Within LDA, Al2NP (R-3m) (remark: without LO-TO splitting) is found to have a top zone-centre optical mode of 500 1/cm.
B2 AlIr (Pm-3m, #221) was studied in PBEsol (remark: without LO-TO splitting), where its top zone-centre optical mode equals 292 1/cm.
Within LDA, ZB InP (remark: without LO-TO splitting) is found to have a top zone-centre optical mode of 303 1/cm. In experiments on it, the highest zone-centre phonon is 305 cm⁻¹ (zinc blende, single crystal, 300 K, Raman scattering).
HfRuPtSi2 (I-4m2) was studied in r2SCAN (remark: without LO-TO splitting), where its top zone-centre optical mode equals 571 1/cm.
Within PET-OMAD-S (machine-learned potential), infinite-layer CaCuO2 (remark: without LO-TO splitting) is found to have a top zone-centre optical mode of 587 1/cm. In experiments on CaCuO2 (infinite-layer, P4/mmm), the highest zone-centre phonon is 573 cm⁻¹ (film, 300 K, infrared reflectivity).
Ir3Ti (I4/mmm, #139) was studied in r2SCAN (remark: without LO-TO splitting), where its top zone-centre optical mode equals 239 1/cm.
Within LDA, B1 CTa (external pressure of 16 GPa) (remark: without LO-TO splitting) is found to have a top zone-centre optical mode of 613 1/cm.
ordered InP0.75Sb0.25 (P-43m, #215) was studied in PET-OMAD-S (machine-learned potential) (remark: without LO-TO splitting), where its top zone-centre optical mode equals 297 1/cm.
cristobalite-type AsBO4 (I-4, #82) was studied in PBEsol (remark: without LO-TO splitting), where its top zone-centre optical mode equals 938 1/cm.
BCLiNi (P4/nmm, #129) was studied in MACE-MPA-0 (machine-learned potential) (remark: without LO-TO splitting), where its top zone-centre optical mode equals 1070 1/cm.
InB3N4 (P-43m) was studied in GFN1-xTB (tight binding) (remark: without LO-TO splitting), where its top zone-centre optical mode equals 892 1/cm.
Within LDA, CaH2 (Fm-3m, #225) (remark: without LO-TO splitting) is found to have a top zone-centre optical mode of 961 1/cm.